Calculated properties

According to DFT-HSE06, Pb2SF2 in I4/mmm has a theoretical band gap of 1.7 eV.

At the r2SCAN+rVV10 level, Na2Zn5S6 in No. 115 shows a density of 3.75 g/cm³, an energy above competing phases of 27 meV/atom and a cohesive energy of 3.27 eV/atom.

According to r2SCAN+rVV10 for the defects, against the other code's G0W0 band edges, PbO in No. 139 has a p-type doping limit above G0W0's valence-band top of 0.70 eV and a n-type doping limit below G0W0's conduction-band bottom of -0.20 eV.

According to r2SCAN+rVV10, Cu2CdSiS4 in P21/m has a shear modulus of 20 GPa and a Young's modulus of 54 GPa.

At the r2SCAN+rVV10 level, RbGeCl3 in No. 33 shows an energy of formation of -1.5 eV per atom.

At the r2SCAN+rVV10 level, SnNb2SeS4 in No. 14 shows a bulk modulus of 43 GPa.

At the DFT-r2SCAN level, SrMg2Ge2 in I4/mmm shows a shear modulus of 38 GPa and a Young's modulus of 91 GPa.

According to DFT-HSE06, LaHfTaO6 in No. 33 has an energy of formation of -3.5 eV per atom.

At the DFT-r2SCAN level, Cu3Se2 in No. 230 (spin-unpolarized) shows an energy of formation of 0.0 eV per atom. Measurements on Cu3Se2 (P-421m) find a formation enthalpy of -98.9 kJ/mol (powder, 298.15 K, calorimetry).

At the DFT-r2SCAN level, Sm3ReO8 in No. 14 shows a volume of 13 Å³ per atom. In the lab, it shows a volume of 12.89 Å³/atom (diffraction).

At the DFT-r2SCAN level, the (100) surface of Fe7Ga3 in C2/m shows a work function of 4.1 eV.

At the DFT-r2SCAN level, Hf6N7 in No. 164 shows a bulk modulus of 250 GPa.

According to HSE06+D3, Cd(OH)Cl in No. 166 has a theoretical band gap of 0.0 eV.

According to DFT-HSE06, GdCu18In8Ga9O36 in No. 164 has a theoretical band gap of 1.9 eV.

At the DFT-r2SCAN level, the (120) surface of NbFeSi2 in No. 55 shows a surface energy of 2.2 J/m².

At the r2SCAN+rVV10 level, CoGaS3 in P321 shows a volume of 18 Å³ per atom.

At the r2SCAN+rVV10 level, Sr2HgO3 in No. 166 shows a density of 6.28 g/cm³, an energy above competing phases of 7 meV/atom and a cohesive energy of 4.45 eV/atom.

According to DFT-HSE06, RaZnAlSbTe2 in P2221 has a theoretical least direct gap of 1.51 eV and a theoretical band gap with spin-orbit coupling of 1.16 eV.

At the DFT-r2SCAN level, CdSc4Hf(AsO4)6 in No. 44 shows an energy of formation of -2.3 eV per atom.

At the r2SCAN+rVV10 level, La3AgSiSe7 in P63 shows an energy of formation of -1.7 eV per atom.

At the DFT-r2SCAN level, Ti3Mo2Ru2 in No. 166 shows an energy of formation of -0.5 eV per atom.

At the DFT-r2SCAN level, KHfZr2O2N2 in No. 160 shows a net moment of 0.0 μB per atom.

According to DFT-r2SCAN, BaAl2Sn2 in No. 62 has a density of 4.89 g/cm³, a cohesive energy of 3.53 eV/atom and a states at Fermi level of 0.141 per eV per atom.

At the DFT-r2SCAN level, the neutral N vacancy (V_N) in ScHfN2 in No. 194 (N-rich) shows a defect formation energy of 3.9 eV.

At the DFT-r2SCAN level, Bi2NiO4 in No. 135 shows a theoretical band gap of 1.5 eV.

According to r2SCAN+U, Pb2Mn3O8 in No. 12 has a bulk modulus of 62 GPa.

At the r2SCAN, against HSE06's band edges level, interstitial H (H_i) in CsAg5Te3 in No. 136 shows a defect's donor level, below the conduction-band bottom of 0.23 eV, a defect's acceptor level, above the valence-band top of 0.36 eV, a defect's deepest level, from the nearer band edge of 0.23 eV and a formation energy of interstitial H⁺ at the valence-band top of 1.14 eV.

At the DFT-r2SCAN level, Sc3As2S in No. 71 shows a shear modulus of 67 GPa and a Young's modulus of 162 GPa.

At the DFT-r2SCAN level, Ni16Ge15Te in Amm2 shows a density of 7.99 g/cm³, an energy above competing phases of 37 meV/atom, a cohesive energy of 4.44 eV/atom and a states at Fermi level of 0.43 per eV per atom.

At the DFT-r2SCAN level, the (001) surface of KHf4Nb2N9 in No. 12 shows an ionization potential of 3.4 eV.

According to DFT-r2SCAN, Nb2CoSi2 in No. 71 has a bulk modulus of 215 GPa.

According to DFT-r2SCAN, the neutral O vacancy (V_O) in NbO(AsO4) in No. 62 (O-rich) has a defect formation energy of 2.0 eV.